Simulation summary

1. PdGeSb (P21/c): r2SCAN mean atomic volume 20 Å^3/atom
2. ThHfN2Te (Pmmm): r2SCAN mean atomic volume 21 Å^3/atom
3. Ti12O23 (C2/m): r2SCAN mean atomic volume 11 Å^3/atom
4. MgSi2B12 (Pbam): r2SCAN mean atomic volume 9 Å^3/atom; vs experiment: MgSi2B12 (Pnma): volume 9.35 Å³/atom (diffraction)
5. CsYSiS4 (P212121): r2SCAN mean atomic volume 27 Å^3/atom
6. Mg7Zn3O10 (P-6m2): HSE06 mean atomic volume 11 Å^3/atom
7. Cu2Ti5O11 (P-1): r2SCAN mean atomic volume 13 Å^3/atom
8. zirconium pyroarsenate (ZrAs2O7) (P-1): r2SCAN mean atomic volume 16 Å^3/atom
9. Ta8W7As4 (I4/mmm): r2SCAN mean atomic volume 17 Å^3/atom
10. HfIBr2 (Pmmn): r2SCAN+rVV10 mean atomic volume 33 Å^3/atom
11. Mo3B2S9 (P-62m): r2SCAN+rVV10 mean atomic volume 18 Å^3/atom
12. CoGeTeO6 (P42nm): r2SCAN+U mean atomic volume 10 Å^3/atom
13. Mg2Sc3Hf3N8 (C2/m): r2SCAN mean atomic volume 11 Å^3/atom
14. Rh3Ir5 (P4/mmm): r2SCAN mean atomic volume 14 Å^3/atom
15. TlGe52Bi (R3m): r2SCANh mean atomic volume 23 Å^3/atom
16. CsTa3Te3 (P21/m): r2SCAN+rVV10 mean atomic volume 31 Å^3/atom